Simulation summary

| Compound | Space group | System | Method | Cell volume per atom [Å³ per atom] | experimental value |
|---|---|---|---|---|---|
| copper cadmium tin sulfide | Ama2, #40 | - | MACE-MPA-0 (machine-learned potential) | 22 | - |
| C14H14N4O4 | P-1 | - | rVV10 | 9 | volume 9.93 Å³/atom (298 K, diffraction) |
| Nb3Ni4 | I4/mmm, #139 | under biaxial strain of -1.5% in the (110) plane | DFT (PBEsol) | 13 | - |
| SrAg2Sn3 | P6/mmm | - | TPSS | 26 | - |
| InRu2P | Cmcm, #63 | - | DFT (r2SCAN) | 15 | - |
| Fe2PtCo2NiGa2 | P-4m2, #115 | - | DFT (PBEsol) | 12 | - |
| CuAlSSe | Cc, #9 | P1 site ordering, fraction of unlike pairs = 67% | DFT (r2SCAN) | 20 | - |
| C4H7I2NS2 | Cc | - | PBEsol+D3 | 14 | volume 15.58 Å³/atom (293 K, diffraction) |
| BaMgSeSO8 | R3, #146 | at a pressure of 10 GPa | hybrid DFT (HSE06) | 12 | - |
| MnCo2Pb | Fm-3m, #225 | - | DFT (r2SCAN) | 14 | - |
| Al2B2P3N | P3m1 | - | r2SCAN+SOC | 13 | - |
| TiNb11 | Cmmm | - | DFT (r2SCAN) | 18 | - |
| AgPd5AlGa | I4mm, #107 | - | PET-OMat-S (machine-learned potential) | 15 | - |
| Mg2Cd2S3Se | Amm2, #38 | - | hybrid DFT (HSE06) | 25 | - |
| MgCd3Zn2Se6 | P3m1 | - | WC | 26 | - |
| C52H46O4 | P-1, #2 | at a pressure of 1 GPa | PET-MAD-S 1.6+D3(BJ) (machine-learned potential) | 9 | C52H46O4 (P-1) at ambient pressure: volume 9.51 Å³/atom (100 K, diffraction) |
| W2MoS4Te2 | Cm, #8 | +1% strain applied along the [010] axis | r2SCAN+D3(BJ) | 21 | - |
| Mg3Ag4Al | I4/mmm, #139 | - | DFT (PBEsol) | 17 | - |
| Pt8Al | I4/mmm, #139 | -2% strain applied along the [001] axis | SevenNet-0 (machine-learned potential) | 16 | - |
| GeSb2S4 | I-4m2, #119 | - | PET-OMat-S (machine-learned potential) | 23 | - |
| Ta3Ru4Zn | R-3m, #166 | - | r2SCAN+SOC | 15 | - |
| Ag2CdSnSe3Te | Amm2, #38 | - | DFT (PBEsol) | 29 | - |
| Al2MoO6 | P-31m, #162 | - | DFT (PBEsol) | 9 | - |
| ordered YTe0.5S0.5 | P63/mmc, #194 | - | PET-MAD-S 1.6 (machine-learned potential) | 25 | - |